NbTiN2(11-20) slab (No. 156), 4.8 Å thick layer
functional: GGA-PBE
γ_surf: 1.26 J m⁻²

SrPd2As2 (P4/nmm), neutral Pd-on-As antisite (5-fold site), 30-atom cell, from the pure elements
functional: GGA-PBE
ΔEf: 1.43 eV

GaAlSe3(010) slab (No. 8), 3.8 Å thick layer
functional: vdW-DF
electron affinity (EA): 4.01 eV

WMo7N8 (P-6m2)
functional: LDA
D(E) averaged from about 0.4 eV below to about 0.4 eV above EF: 0.396 states/eV per atom

Ga2Al2N3As (No. 156), Ga_As (q = 0) center, relative to the pure elements, supercell of 32 atoms
functional: PET-OMat-S (machine-learned potential)
ΔEf: -0.57 eV

K8Ag2Au2BiSb3 (Cm)
functional: GGA-PBE
Sb–neighbour distance averaged over the 2 closest atoms: 2.707 Å
Bi–neighbour distance averaged over the 2 closest atoms: 2.791 Å

monoclinic ZrO2 (P21/c), (001) surface, 10.4 Å film
functional: PBE0@PBE
VBM depth below vacuum: 8.64 eV

B2 HfCo (Pm-3m), (110) surface, 13.2 Å film
functional: GGA-PBE
remark: not the ground state; doubtful
D(E) averaged from about 0.2 eV below to about 0.2 eV above EF: 0.777 states/eV per atom
spin polarisation in the vicinity of the Fermi level: 5.96 %
largest local spin magnetic moment μ_spin: 0.743 μB

Ge5SSeTe3 (No. 8)
functional: LDA
calculated band-gap energy: 0.59 eV

LaY3Al4O12 (Im-3m)
functional: SevenNet-0 (machine-learned potential)
remark: doubtful: the cell and its end members may not have kept one structure
formation energy referenced to the Pm-3m phases of LaAlO3 and YAlO3: 1.601 meV/atom

PdNiGeSi (No. 31)
functional: GGA-PBE
volume per atom: 14.5 A^3/atom

SrMgSe2(110) slab (No. 123), 11.8 Å thick layer
functional: r²SCAN
VBM depth below vacuum: 4.71 eV

magnesium metavanadate (No. 12)
functional: PET-MAD-S 1.6 (machine-learned potential)
volume per atom: 11.2 A^3/atom
experiment: volume = 11.28 Å³/atom (diffraction)

MgGeO3 (R32)
functional: GGA-PBEsol
volume per atom: 9.7 A^3/atom
experiment: MgGeO3 (C2/c): volume = 10.88 Å³/atom (293 K, diffraction)

zincblende gallium antimonide(110) slab (No. 216), 12.8 Å thick layer
functional: PBE+D3(BJ)
electron affinity (EA): 3.98 eV
experiment: electron affinity = 4.06 eV (single crystal, (110) face, photoelectric threshold minus gap)

CaGaN (No. 129), Zr_Ca center, 1/8 substitution
functional: GGA-PBE
remark: doubtful
substitution energy: -1.69 eV

Sn2Ge3SeTe4(010) slab (No. 8), 8.5 Å thick layer
functional: GGA-PBEsol
average nearest-neighbor distance ⟨dNN⟩: 2.750 Å

GaAlGeO5 (Pc), neutral Ge-on-Ga antisite (6-fold site), 32-atom cell, from the pure elements
functional: PET-OMat-S (machine-learned potential)
ΔEf: 1.92 eV

MgAl (No. 166), In_Al center, 1/16 substitution
functional: optB88-vdW
remark: doubtful: it includes the strain energy of another functional's geometry
substitution energy: -0.02 eV

Si2COS (No. 9)
functional: HSE06@PBE
calculated widest DOS gap near the Fermi level EF: 3.804 eV
calculated E_LUMO − E_HOMO: 3.804 eV

Cu2CdSiSe4 (No. 82), Bi_Cd center, 1/4 substitution
functional: SevenNet-l3i5+D3(BJ) (machine-learned potential)
substitution energy: 1.16 eV

IrTe2 (C2/m), (010) surface, 6.0 Å film
functional: RPBE
E_vac − EF: 4.78 eV
experiment: IrTe2 (P-3m1): work function = 5.3 eV (single crystal, (001) face, 298 K, photoemission secondary-electron edge)

RbLaS2 (No. 166), V_S (q = 0) center, relative to the pure elements, supercell of 28 atoms
functional: r²SCAN
remark: doubtful: it includes the strain energy of another functional's geometry
ΔEf: 5.32 eV

ScTaRu2Si2 (Pmn21)
functional: PET-OMat-S (machine-learned potential)
volume per atom: 15.4 A^3/atom